DFT results

Calculations on tellurium on the bromine site (site 1 of 3) in Br2IZr in Amm2 (sublattice concentration 1/16) with r²SCAN+rVV10 yield a calculated E_LUMO − E_HOMO of 0.000 eV.
With r²SCAN+rVV10, we obtain for a neutral vacant zirconium site in PtS6SnZr in Cm (36-atom simulation cell) (remark: doubtful) a highest spin magnetic moment among all atomic sites of 0.521 Bohr magnetons.
Calculations on Ba2HfO4(001) surface in I4/mmm (13.3-Å-thick slab) with r²SCAN+D3(BJ) yield a specific surface energy of 0.7 J m⁻².
Calculations on W substituting for Mn in CrMnFeGa in F-43m (1 in 8) with MACE-MPA-0 (machine-learned potential) yield a substitution energy E_sub of 1.1 eV.
Calculations on Cu7Ga2Zn2(010) surface in Imm2 (5.4-Å-thick slab) with hybrid DFT (HSE06) yield a calculated band gap of 0.0 eV.
With PET-OMAD-S (machine-learned potential), we obtain for B4ScV(11-20) surface in P6/mmm (9.1-Å-thick slab) a specific surface energy of 3.3 J m⁻².
With TASK, we obtain for Cu6InSn in P-6m2 an electronic density of states near the Fermi level (within about 0.4 eV) of 0.260 states/eV per atom.
Calculations on arsenic on the germanium site (site 2 of 7) in Ge11Sn in R3 (sublattice concentration 1/44) with HISS yield an electronic density of states near the Fermi level (within about 0.4 eV) of 0.132 states/eV per atom.
Calculations on Na2Li2V4SeS7 in Cm with MACE-MPA-0 (machine-learned potential) yield an enthalpy of formation of -1.0 eV atom⁻¹.
With DFT (LDA), we obtain for Al2MnV in F-43m (remark: doubtful: the gap is so narrow that the bands may be inverted) a hole eff. mass (directional harmonic avg.) of 0.541 m0.
With hybrid DFT (HSE06), we obtain for Mn3Pt(111) surface in Pm-3m (6.2-Å-thick slab) a calculated band gap of 0.0 eV. In the lab, bulk Mn3Pt (cubic L1_2, Pm-3m) shows a band gap of 0 eV (metallic, no gap).
Calculations on layered perovskite LaNaO4Ti(100) surface (5.6-Å-thick slab) with r²SCAN+D3(BJ) yield a specific surface energy of 1.2 J m⁻².
Calculations on CdO3Sr2(11-20) surface in P-3m1 (10.6-Å-thick slab) with MS-B86bl yield a calculated minimum direct energy gap of 1.873 eV.
With WC, we obtain for neutral tellurium on the indium site in a sheet of InSb2Te4 (28-atom simulation cell) an electronic density of states near the Fermi level (within about 0.4 eV) of 0.382 states/eV per atom.
Calculations on a neutral vacant lithium site in BiGeLiTe3 in P3m1 (pure-element reservoirs, 24-atom supercell) with DFT-PBEsol yield a ΔEf of 1.8 eV.
Calculations on hafnium on the scandium site in NaCl-type scandium monosulfide (sublattice concentration 1/16) with DFT (r2SCAN) yield a substitution energy E_sub of 1.7 eV.
With DFT-PBEsol, we obtain for the (101) surface of Nb2Pd in I4/mcm (4.0 Å film) a specific surface energy of 2.2 J m⁻².
Calculations on a neutral vacant gallium site in CoGaPtTi in R3m (pure-element reservoirs, 32-atom supercell) with DFT-PBEsol yield a ΔEf of 2.7 eV.
With PET-OMat-S (machine-learned potential), we obtain for monoclinic gadolinium niobate(010) surface (11.0-Å-thick slab) a specific surface energy of 0.9 J m⁻².
With DFT (r2SCAN), we obtain for Mn23C6 in Fm-3m (remark: doubtful) an electronic density of states near the Fermi level (within about 0.4 eV) of 0.751 states/eV per atom, a spin polarisation of the electronic states near the Fermi level of -3.40 % and a highest spin magnetic moment among all atomic sites of 3.126 Bohr magnetons.
With SOGGA, we obtain for scandium on the vanadium site in orthorhombic indium vanadate (sublattice concentration 1/6) (remark: doubtful: it includes the strain energy of another functional's geometry) a substitution energy E_sub of 3.7 eV.
With r²SCAN+SOC, we obtain for the (10-11) surface of Y4Ru2Ag in R-3m (8.2 Å film) (remark: doubtful: it includes the strain energy of another functional's geometry) a specific surface energy of 1.1 J m⁻².
With PET-OMat-S (machine-learned potential), we obtain for selenium on the arsenic site (site 1 of 2) in As2Ga4PSb in Pm (sublattice concentration 1/8) a substitution energy E_sub of -0.2 eV.
With DFT (r2SCAN), we obtain for Co2MgZr(110) surface in Fm-3m (8.6-Å-thick slab) a specific surface energy of 2.1 J m⁻².
Calculations on cadmium on the iron site (next to 8 Fe) in Fe3Ge in Fm-3m (sublattice concentration 1/24) with DFT-PBEsol yield a substitution energy E_sub of 2.4 eV.
Calculations on CoNi5Si6Zr in Cmm2 with MACE-MPA-0 (machine-learned potential) yield an enthalpy of formation of -0.6 eV atom⁻¹.
Calculations on Br2Cl4Rb2V(101) surface in I4/mmm (11.5-Å-thick slab) with MACE-MPA-0 (machine-learned potential) yield a specific surface energy of 0.0 J m⁻².
With DFT-PBEsol, we obtain for P substituting for N in La3NTe3 in C2/m (1 in 4) a substitution energy E_sub of 2.3 eV.
Calculations on the (11-20) surface of Ti2Ni3Si4 in P-3m1 (7.6 Å film) with DFT-PBEsol yield a vacuum work function of 4.5 eV.
Calculations on a neutral vacant tellurium site (next to 1 Hf and 2 Nb) in a sheet of Hf2NbTe6 (27-atom simulation cell) with DFT-PBEsol (remark: doubtful: the result may have an error that comes from the set-up or the analysis) yield a vacuum work function of 4.6 eV.
Calculations on a neutral vacant vanadium site (site 5 of 6) in ordered V7W0.5Mo0.5 in Cmmm (pure-element reservoirs, 32-atom supercell) with hybrid DFT (HSE06) (remark: doubtful: it includes the strain energy of another functional's geometry) yield a ΔEf of 3.2 eV.
Calculations on CuLa3Se7Si in P63 with hybrid DFT (HSE06) (remark: doubtful: it includes the strain energy of another functional's geometry) yield an enthalpy of formation of -1.7 eV atom⁻¹.